Crystal & Symmetry & System & Method & Remark & Computed E_gap [eV] & experimental value \\
\hline
tetragonal calcium orthostannate (Ca2SnO4) & I4/mmm & - & LDA & - & 2.91 & Ca2SnO4 (Pbam): band gap 5.05 eV \\
ZrRuMnAl & F-43m & +1.6% uniaxial strain along [001], other dimensions held & LDA & - & 0.00 & - \\
monoclinic Nb2W3Ni & C2 & under 8 GPa pressure & HSE12s & - & 0.00 & - \\
orthorhombic Sr4AuZn3 & Pmm2 & biaxially strained by -3% in the (001) plane & HSE06 & - & 0.00 & - \\
BaNbB4 & P6/mmm & - & HSE03 & - & 0.00 & - \\
tetragonal BaAg2Ge2 & I4/mmm & - & LDA (VWN) & - & 0.00 & - \\
tetragonal VNi2Al & P4/mmm & biaxially strained by +2% in the (001) plane & HSE06 & - & 0.00 & unstrained VNi2Al (Heusler, Fm-3m): band gap 0 eV (a metal, no gap) \\
NiTi & P-3 & -0.5% uniaxial strain along [0001] & PBEsol & - & 0.00 & unstrained NiTi (phase not stated): band gap 0 eV (metallic, no gap) \\
alpha-copper indium diselenide & - & +1.8% [001]/[100] shear strain & GAM & - & 0.00 & unstrained CuInSe2 (I-42d): band gap 1.06 eV \\
cubic Y3TlC & Pm-3m & fixed Sc3TlC cell & WC & - & 0.00 & - \\
Cd2Mg3Se5 & I-4m2 & - & r2SCAN0 & - & 3.44 & - \\
hexagonal Zr4NiGaN2 & P-6m2 & biaxially strained by +0.75% in the (0001) plane & r2SCAN & - & 0.00 & - \\
orthorhombic Cd2SnSTeSe & Cmcm & - & PBEsol & - & 0.00 & - \\
MoH3F3 & R3m & at 12 GPa & DD-RSH-CAM & - & 5.81 & - \\
tetragonal HfZrNbSb & I4/mmm & fixed ZrTiNbSb cell & HISS & - & 0.00 & - \\
monoclinic AsSb & P21/m & - & rev-vdW-DF2 & - & 0.00 & AsSb (R3m): band gap 0 eV (metallic, no gap) \\
orthorhombic HfZr2Ga4 & Immm & - & HSE06 & - & 0.00 & - \\
tetragonal Cd5Cu3 & I4mm & - & PBEsol & - & 0.00 & - \\
trigonal In2AlP2Sb & P-3m1 & - & LDA (VWN) & - & 0.00 & - \\
Ti6Sc2N & P-3m1 & - & HSE03 & - & 0.00 & - \\
BeMnO2 & I-42d & - & PBEsol+U & not the ground state & 1.56 & - \\
hexagonal AlAuB4 & P6/mmm & fixed MgAuB4 cell & HSE06 & - & 0.00 & - \\
trigonal Pb2CdSnSe4 & P3m1 & fixed Pb2CdZnSe4 cell & LDA & - & 0.47 & - \\
tetragonal Au4Cu3Hg & I4/mmm & - & r2SCAN & - & 0.00 & - \\